DFT results

| Formula | Symmetry | experimental value | Functional | Remark | Volume per atom [Å³/atom] |
|---|---|---|---|---|---|
| palladium monogermanide | F-43m, no. 216 | PdGe (Pnma): volume 15.75 Å³/atom (diffraction) | mBEEF | - | 21.6 |
| Ge9C7 | P3m1 | - | GFN1-xTB (tight binding) | doubtful: it relaxed to a cell whose proportions differ from the given one's by over 8% | 14.4 |